Computed values

LDA+U run on Bi2NbVO8 (bismuth niobium vanadium oxide) [I-4m2], (100) surface, 7.4-Å-thick slab finished: EA = 4.39 eV
MACE-MPA-0+D3(BJ) (machine-learned potential) run on cadmium metastannate (CdSnO3) [C2/m] finished: V/N = 13.7 Å³ per atom
PBE+D3 run on phenacite-type germanium(IV) nitride (0001) surface, 6.2-Å-thick slab finished: EA = 5.03 eV
GGA-PBEsol run on Sb2MnFeO6 [R3] (remark: not the ground state; doubtful) finished: average DOS within approximately ±0.4 eV of the Fermi level = 0.372 states/eV per atom, spin polarization near E_F = -87.39 %
GGA-PBE run on Sn2SiGe3 (010) surface [Cm], 6.4 Å layer with hydrogen surface passivation finished: E_vac − E_VBM = 4.74 eV
MEAM (force field) run on CoMn intermetallic [Pm-3m], (110) surface, 4.0-Å-thick slab finished: specific surface energy = 1.65 J/m^2
HSE06@PBE run on WSeTe [P-3m1], free-standing 2D crystal, 4L finished: E_vac − E_VBM = 4.24 eV
GGA-PBEsol run on CoAgCu2 intermetallic [P-6m2], (11-20) surface, 5.2-Å-thick slab finished: vacuum work function = 4.43 eV
PBE+D3(BJ) run on ordered W0.5Mo0.5Se2 [C2/m], free-standing 2D crystal, 1 ML finished: E_vac − E_VBM = 5.17 eV
r2SCAN+rVV10 run on ZrNCl [R-3m], sheet, 2 layers finished: EA = 4.74 eV
r²SCAN run on IrCoAl2 intermetallic [Fm-3m], (110) surface, 16.5-Å-thick slab finished: specific surface energy = 2.14 J/m^2
r²SCAN run on hexagonal-diamond germanium finished: unit-cell edge length a = 3.997 Å, lattice parameter c = 6.599 Å, mass density = 5.285 g/cm^3, mean distance to the closest neighbouring atom = 2.452 Å, minimum interatomic distance excluding H atoms = 2.452 Å [observed: Ge (P63/mmc): a = 3.986, c = 6.577 Å (nanostructure, synchrotron X-ray diffraction); Ge (diamond, Fd-3m): density = 5.32 g/cm³ (298 K)]